Computed values

## BaMgSbF in P4/nmm
r2SCAN+rVV10 results
ΔE<sub>f</sub>: -2.22 eV atom⁻¹

## Li<sub>5</sub>Al<sub>6</sub>H<sub>4</sub> in P-3m1, wavelength: 633, thickness: 10
r2SCAN+rVV10, from the optical spectrum results
ħω_p (Drude): 6.19 eV

## LuSiB3O8 in P21/c
r²SCAN results
position of the strongest infrared absorption line in the range 770 to 1250 cm⁻¹: 883 cm⁻¹
intensity of the strongest IR band in the 770–1250 cm⁻¹ region relative to the total IR intensity at all frequencies: 9 %
IR intensity of the strongest mode between 770 and 1250 cm⁻¹: 1147 km/mol per formula unit
volume-normalised total infrared band strength in the range 770–1250 cm⁻¹: 73.70 km/mol per Å³

## NaBaCuO<sub>3</sub> in Cmcm, gap: HSE06, wavelength: 675, thickness: 500
r2SCAN+rVV10 with independent particles and HSE06's gap results
ion-clamped dielectric constant within the independent-particle approximation (IPA): 5.84

## NiP<sub>2</sub> in Pnnm
r²SCAN results
volume per atom: 13.7 Å^3/atom
observed: NiP2 (C2/c): volume 14.50 Å³/atom (diffraction)

## NbTe in Fm-3m, wavelength: 633, thickness: 10
GGA-PBEsol results
CIELAB chroma: 15
α<sub>sol</sub> (flat surface): 29 %
visible light transmittance of a film 10 nm thick: 38 %
hyperbolic bandwidth: 0.00 eV
variation of reflectance R with polarisation at 633 nm: 2 points
a* minus b* in the CIE L*a*b* colour space: -14

## PbBr<sub>2</sub> in I4<sub>1</sub>/amd
r²SCAN results
ρ<sub>calc</sub>: 5.04 g/cc
formation energy with respect to competing phases: 43 meV atom⁻¹
cohesive energy per atom: 2.85 eV atom⁻¹
observed: PbBr2 (Pnma): cohesive energy 2.4 eV per atom; PbBr2 (orthorhombic, Pnma): density 6.69 g/cm³ (298 K)

## Zr<sub>5</sub>Bi<sub>3</sub>Sb in P6<sub>3</sub>/mcm
r²SCAN results
ΔE<sub>f</sub>: -0.51 eV atom⁻¹

## Cu<sub>2</sub>Ga<sub>3</sub>Se<sub>4</sub>Br<sub>3</sub> in Pm
r2SCAN+D4, averaged at 300 K results
avg. m<sub>h</sub>*: 0.77 m0

## NaAlBr<sub>4</sub> in Cmcm
r2SCAN+rVV10 results
ρ<sub>calc</sub>: 3.17 g/cc
formation energy with respect to competing phases: 33 meV atom⁻¹
cohesive energy per atom: 3.23 eV atom⁻¹

## AgI in F-43m
an optimally tuned hybrid (PBE-based, with a spin-orbit correction) results
calculated E<sub>g</sub>,dir − E<sub>g</sub>,fund (OT hybrid functional): 0.00 eV

## SnPO3F in Cc
GGA-PBEsol results
net spin moment: 0.00 Bohr magnetons per atom

## Ba<sub>2</sub>Si<sub>3</sub>O<sub>8</sub> in P2<sub>1</sub>/c
r²SCAN results
volume per atom: 15.8 Å^3/atom
observed: volume 15.64 Å³/atom (diffraction)

## RbLiHfSe<sub>3</sub> in Cmcm
r²SCAN results
ρ<sub>calc</sub>: 5.46 g/cc
formation energy with respect to competing phases: 6 meV atom⁻¹
cohesive energy per atom: 4.27 eV atom⁻¹

## CaWN<sub>3</sub> in P1
HSE results
calculated bandgap energy: 1.84 eV

## AsTeI in R3m
an independent-particle absorption spectrum (r2SCAN+rVV10, shifted to HSE06's gap) results
theoretical maximum solar cell efficiency for a film 100 nm thick: 25.3 %
589 nm birefringence: 0.958
refractive index at 589 nm: 4.80
calculated absorption onset relative to the band gap: 0.17 eV